Crystal & Symmetry & Theory & Remark & Result & experimental value \\
\hline
Sc6WO12 & R-3 & HSE06 & - & average volume per atom 11.3 A^3/atom & volume 11.66 Å³/atom (diffraction) \\
trigonal Li$_{2}$AuGa$_{3}$ (0001) & P3m1 & r2SCAN & - & E$_{surf}$ 0.49 J/m^2 & - \\
solid solution of 20 mol% GaSe in InSe, Cd-doped at a level of 10^17.6 cm⁻³, after growth at 650 °C with anion share 0.78 & - & VASP (PBEsol with hybrid band edges) & in holes, at the solubility limit & log10 of the doping limit per cubic centimeter 15.96 & - \\
Pt/Ni/Rh(111) surface (T = 150 °C) & - & RPBE adsorption energies and vibrations in a desorption rate by detailed balance & - & desorption temperature 207 K & - \\
GaSe with Cd impurities at 10^19 cm⁻³, grown at 900 °C under conditions corresponding to 1 on a scale from anion-poor (0) to anion-rich (1) & - & our DFT code (r2SCAN) & - & base-10 logarithm of the hole concentration per cm³ 18.30; acceptor ionization energy 0.124 eV; dopant supersaturation 0.390 eV & - \\
rhombohedral Co$_{2}$Ni$_{2}$As$_{3}$Te$_{2}$ & R3m & r2SCAN & - & average volume per atom 17.5 A^3/atom & - \\
tetragonal Ac$_{2}$MgNi$_{2}$ & P4/mbm & r2SCAN & - & enthalpy of formation -0.17 eV atom⁻¹ & - \\
ThRhSb & F-43m & HSE06 & - & calculated minimum direct band gap 1.66 eV & - \\
Ba3Mg6Bi5Sb & P31m & HSE06 & - & calculated band gap 1.24 eV & - \\
tetragonal AGGS & I$\bar{4}$ & r2SCAN+rVV10 & - & volumetric mass density 4.04 g/cc; energy relative to the most stable decomposition products -2 meV atom⁻¹; cohesive energy per atom 3.75 eV atom⁻¹ & AgGaGeS4 (Fdd2): density 3.97 g/cm³ (X-ray density, X-ray diffraction) \\
MgPt3O6 & Cmmm & r2SCAN & - & enthalpy of formation -1.13 eV atom⁻¹ & - \\
tetragonal La$_{2}$ON (100) & I4$_{1}$/amd & r2SCAN & - & work function Φ 2.01 eV & - \\